{"formula": "calcite CaCO3", "sg": "R-3c", "xc": "DFT-LDA", "theoretical band gap [eV]": 4.97}
{"formula": "rock salt YN", "lab value": "band gap = 1.5 eV", "xc": "DFT (PBEsol)", "remark": "doubtful: the gap is so narrow that the bands may be crossed or inverted", "theoretical band gap [eV]": 0.13}
{"formula": "intermetallic Fe6GaSn", "sg": "P4/mmm", "case": "at p = 15 GPa", "xc": "DFT (PBEsol)", "theoretical band gap [eV]": 0.00}
{"formula": "ordered MoSSe0.5Te0.5", "sg": "P3m1", "case": "-1.2% (0001) biaxial strain", "xc": "HSE06 hybrid DFT", "theoretical band gap [eV]": 0.71}
{"formula": "potassium silver bromide K2AgBr3", "sg": "P-3m1", "case": "in the K2AgCl3 lattice", "xc": "PBE0", "theoretical band gap [eV]": 4.41}
{"formula": "lithium niobium sulfide LiNbS3", "sg": "R3c", "case": "-4.5% (0001) biaxial strain", "xc": "PBE0@PBE", "theoretical band gap [eV]": 2.21}
{"formula": "SnSi2O6", "sg": "C222", "case": "+0.8% (001) biaxial strain", "xc": "DFT-LDA", "theoretical band gap [eV]": 3.16}
{"formula": "ordered In0.5Ga0.5P0.75As0.25", "sg": "R3m", "case": "+3% axial strain in the [0001] direction", "xc": "HSE06 hybrid DFT", "theoretical band gap [eV]": 0.78}
{"formula": "ordered TlCl0.5I0.5", "sg": "Amm2", "case": "-2.4% (001) biaxial strain", "xc": "HSE06@PBE", "theoretical band gap [eV]": 2.02}
{"formula": "AsTaBr8", "sg": "P2/m", "case": "on the lattice of SbTaBr8", "xc": "HSE06@PBE", "theoretical band gap [eV]": 1.36}
{"formula": "tetragonal ZrO2", "case": "+0.75% axial strain in the [110] direction", "lab value": "unstrained ZrO2 (tetragonal, P42/nmc): band gap = 5.8 eV", "xc": "DFT-LDA", "theoretical band gap [eV]": 3.83}
{"formula": "luzonite-type InGa3P4", "sg": "P-43m", "xc": "HSEsol", "theoretical band gap [eV]": 2.02}
{"formula": "magnesium zinc oxide MgZn2O3", "sg": "P3m1", "case": "-4.5% (10-10) biaxial strain", "lab value": "MgZn2O3 (alloy, P63mc): band gap = 3.99 eV (film, optical transmission)", "xc": "HSE06@PBE", "theoretical band gap [eV]": 2.84}
{"formula": "ordered GeS0.5Se0.25Te0.25", "sg": "Pm", "case": "+2% axial strain in the [100] direction", "xc": "DFT-LDA", "theoretical band gap [eV]": 0.66}
{"formula": "Al4PAs3", "sg": "Pmm2", "xc": "r2SCAN meta-GGA", "theoretical band gap [eV]": 1.65}
{"formula": "wurtzite AlN", "sg": "P63mc", "case": "+1.5% biaxial strain in the (0001) plane", "lab value": "unstrained AlN (hexagonal, P63mc): band gap = 6.28 eV (0 K)", "xc": "DFT (PBEsol)", "theoretical band gap [eV]": 3.77}
{"formula": "titanium platinum silicide TiPtSi", "sg": "Pnma", "xc": "WC", "theoretical band gap [eV]": 0.00}
{"formula": "thallium bismuth sulfide TlBiS2", "sg": "R-3m", "case": "+1.5% (0001) biaxial strain", "lab value": "unstrained TlBiS2 (R-3m): band gap = 0.4 eV", "xc": "HSE06@PBE", "theoretical band gap [eV]": 0.84}
{"formula": "alpha-BeSO4", "xc": "GW (G0W0 from PBEsol)", "theoretical band gap [eV]": 10.33}
{"formula": "ordered In0.125Ga0.75Al0.125N", "sg": "Cm", "case": "-1.5% axial strain in the [100] direction", "xc": "HSE06@PBE", "theoretical band gap [eV]": 2.85}
{"formula": "wurtzite MgSe", "sg": "P63mc", "lab value": "MgSe (zincblende, F-43m): band gap = 4.0 eV", "xc": "HSE06 hybrid DFT", "theoretical band gap [eV]": 3.65}
{"formula": "Zr3Si3N8", "sg": "P-6", "case": "in the Ge3Si3N8 lattice", "xc": "HSE06 hybrid DFT", "theoretical band gap [eV]": 2.02}
{"formula": "Ga3AlAs4", "sg": "P3m1", "case": "+1.5% uniaxial strain along [0001], other dimensions held", "lab value": "Ga0.75Al0.25As (alloy, F-43m): band gap = 1.81 eV (film, 300 K, direct, reflectivity)", "xc": "GW (G0W0 from PBE)", "theoretical band gap [eV]": 1.23}
{"formula": "PbSi3C3Sn", "sg": "P3m1", "case": "-1.6% biaxial strain in the (0001) plane", "xc": "rev-vdW-DF2", "theoretical band gap [eV]": 0.00}